Calculated properties

Crystal, Space group, System, Functional, Result, experiment
ScAl3C3, P6_3/mmc, -, GGA-PBEsol, lattice constant a 3.345 Å; cell parameter along the c axis 16.64 Å; volumetric mass density 3.335 g/cc; mean distance to the closest neighbouring atom 2.060 Å; minimum first-shell distance around C 1.931 Å; distance from C to its farthest first-shell neighbor 2.058 Å, "a = 3.355, c = 16.776 Å"
Ti2CO2, I-4m2, pressurized to 3 GPa, GGA-PBEsol, lattice constant a 3.258 Å; cell parameter along the c axis 11.19 Å; volumetric mass density 3.907 g/cc; mean distance to the closest neighbouring atom 1.870 Å; minimum first-shell distance around C 2.026 Å; distance from C to its farthest first-shell neighbor 2.026 Å, -
SrCr2As2, I4/mmm, uniaxial [001] strain of +1.2%, GGA-PBE, lattice constant a 3.909 Å; cell parameter along the c axis 13.26 Å; volumetric mass density 5.597 g/cc; mean distance to the closest neighbouring atom 2.650 Å; minimum first-shell distance around Cr 2.491 Å; distance from Cr to its farthest first-shell neighbor 2.764 Å, "unstrained SrCr2As2 (I4/mmm): a = 3.918, c = 13.05 Å"
cubic double perovskite Ba2YTaO6, -, -, GGA-PBE, lattice constant a 8.511 Å; volumetric mass density 6.900 g/cc; mean distance to the closest neighbouring atom 2.234 Å; minimum first-shell distance around O 2.010 Å; distance from O to its farthest first-shell neighbor 2.245 Å, a = 8.435 Å (diffraction)
Li2AuGa, F-43m, -, r²SCAN, lattice constant a 6.172 Å; volumetric mass density 7.927 g/cc; mean distance to the closest neighbouring atom 2.672 Å; minimum first-shell distance around Ga 2.672 Å; distance from Ga to its farthest first-shell neighbor 2.672 Å, a = 6.188 Å (diffraction)
Li3Cr3NiO8, R-3m, -, PBE+U, lattice constant a 5.867 Å; cell parameter along the c axis 14.48 Å, -
ZrTa3Si2, Pmc21, -1.5% biaxial strain in the (001) plane, GGA-PBE, lattice constant a 5.072 Å; cell parameter along the b axis 6.189 Å; cell parameter along the c axis 6.363 Å; volumetric mass density 11.48 g/cc; mean distance to the closest neighbouring atom 2.608 Å; minimum first-shell distance around Zr 2.703 Å, -
ZrMoMn2Ru4, R-3m, -0.75% biaxial strain parallel to (0001), GGA-PBEsol, lattice constant a 4.300 Å; cell parameter along the c axis 21.43 Å; volumetric mass density 10.18 g/cc; mean distance to the closest neighbouring atom 2.611 Å; minimum first-shell distance around Mn 2.604 Å; distance from Mn to its farthest first-shell neighbor 3.065 Å, -
BaZnVO4, I4mm, pressurized to 2.5 GPa, LDA, lattice constant a 3.755 Å; cell parameter along the c axis 13.01 Å; volumetric mass density 5.749 g/cc; mean distance to the closest neighbouring atom 1.997 Å; minimum first-shell distance around Zn 2.222 Å; distance from Zn to its farthest first-shell neighbor 2.222 Å, -
VMoN2, P-6m2, -, GGA-PBE, lattice constant a 2.822 Å; cell parameter along the c axis 5.474 Å; volumetric mass density 7.693 g/cc; mean distance to the closest neighbouring atom 2.113 Å; minimum first-shell distance around N 2.099 Å; distance from N to its farthest first-shell neighbor 2.157 Å, -
SrPbCrNbO6, F-43m, -, GGA-PBE, lattice constant a 7.965 Å; volumetric mass density 7.042 g/cc; mean distance to the closest neighbouring atom 2.153 Å; minimum first-shell distance around Pb 2.816 Å; distance from Pb to its farthest first-shell neighbor 2.816 Å, -
HfMoCN, P3m1, -2.4% biaxial strain in the (0001) plane, r²SCAN, lattice constant a 3.041 Å; cell parameter along the c axis 5.632 Å; volumetric mass density 11.06 g/cc; mean distance to the closest neighbouring atom 2.199 Å; minimum first-shell distance around N 2.224 Å; distance from N to its farthest first-shell neighbor 2.294 Å, -
CaFeSi2O6, C2/c, -, PBE+U, lattice constant a 9.961 Å; cell parameter along the b axis 9.150 Å; cell parameter along the c axis 5.331 Å; β (conventional cell) 105.2 °, "a = 9.843, b = 9.007, c = 5.24 Å (1.4 K, powder neutron diffraction, on the paper's own axes)"
W2Mo2S7Se, Cm, +2.4% biaxial strain parallel to (100), PBE+D3(BJ), lattice constant a 24.89 Å; cell parameter along the b axis 3.242 Å; cell parameter along the c axis 5.614 Å; volumetric mass density 6.492 g/cc; mean distance to the closest neighbouring atom 2.429 Å; minimum first-shell distance around S 2.409 Å, -
V2NbMoO8, Cmmm, +1% biaxial strain parallel to (100), GGA-PBE, lattice constant a 6.610 Å; cell parameter along the b axis 6.831 Å; cell parameter along the c axis 5.878 Å; volumetric mass density 5.240 g/cc; mean distance to the closest neighbouring atom 1.985 Å; minimum first-shell distance around O 1.959 Å, -
GaAlO3, Cm, -2% biaxial strain parallel to (010), GGA-PBE, lattice constant a 11.94 Å; cell parameter along the b axis 3.046 Å; cell parameter along the c axis 5.677 Å; volumetric mass density 4.795 g/cc; mean distance to the closest neighbouring atom 1.825 Å; minimum first-shell distance around O 1.772 Å, -